{"compound": "AlNi", "space_group": "Cmmm, no. 65", "method": "EAM (force field)", "volume per atom [Å^3/atom]": 16.3, "lab value": "AlNi (Pm-3m): volume 11.96 Å³/atom (diffraction)"}
{"compound": "Mg6ZnO7", "space_group": "I4/mmm, no. 139", "system": "+2.4% biaxial strain parallel to (110)", "method": "r²SCAN", "strain perpendicular to the (110) plane [%]": -1.536}